| crystal | space group | system | theory | shear modulus [GPa] | Young's modulus [GPa] | experiment |
|---|---|---|---|---|---|---|
| B3DyRe | P2_1/m | - | DFT (PBE) | 146 | 359 | - |
| F4HgPb | R-3m | - | DFT (r2SCAN) | 18 | 52 | - |
| CN4Si2 | Pc | spin-unpolarized | DFT (r2SCAN) | 43 | 111 | - |
| PdBi | P63/mmc | - | DFT (r2SCAN) | 26 | 72 | - |
| AsO6Rb2V | P2_1 | - | DFT (r2SCAN) | 9.5 | 24 | - |
| Cs2Pt | Pnma | - | r²SCAN+rVV10 | 7 | 19 | - |
| BaPb3Pt | I4mm | - | DFT (r2SCAN) | 17 | 47 | - |
| PdRb2Se2 | Immm | - | r²SCAN+rVV10 | 16 | 40 | - |
| Gd2MnAu2 | Immm | - | DFT (r2SCAN) | 20 | 55 | - |
| AlBBe | P-62m | - | DFT (PBE) | 114 | 271 | - |
| GdIrSn | P-62m | - | DFT (r2SCAN) | 41 | 110 | - |
| spinel MnO2 | - | - | r²SCAN+U | 75.4 | 185 | - |
| rock-salt CTa | Fm-3m | - | DFT (r2SCAN) | 232 | 567 | shear modulus = 220 GPa (B1, 300 K), Young's modulus = 538 GPa (preferred value) |
| B4PV3 | P-6m2 | - | DFT (PBE) | 213 | 499 | - |
| AuNaSe | Fddd | - | r²SCAN+rVV10 | 6 | 17 | - |
| hexagonal B2Re | P6_3/mmc | - | DFT (PBE) | 273.4 | 647 | shear modulus = 273 GPa (hexagonal B2Re type, 295 K, resonant ultrasound spectroscopy), Young's modulus = 712 GPa (polycrystal, nanoindentation) |
| Hg2MgSc | Fm-3m | - | DFT (r2SCAN) | 32 | 84 | - |
| MgCu2Au5 | P4/mmm | - | DFT (r2SCAN) | 22 | 64 | - |
| CaMg4O5 | R-3m | - | DFT (r2SCAN) | 113 | 271 | - |
| Ag2BaKTe4 | I4mm | - | DFT (r2SCAN) | 14 | 37 | - |
| AsSiTa | P4/nmm | - | DFT (r2SCAN) | 109 | 269 | - |
| AlB2-type B2Gd | - | - | DFT (r2SCAN) | 121.5 | 287 | - |
| BaCuNd2O5 | P4/mbm | - | DFT (r2SCAN) | 66 | 170 | - |
| Ce2Co3Si | P63/mmc | - | DFT (PBE) | 46.6 | 126 | - |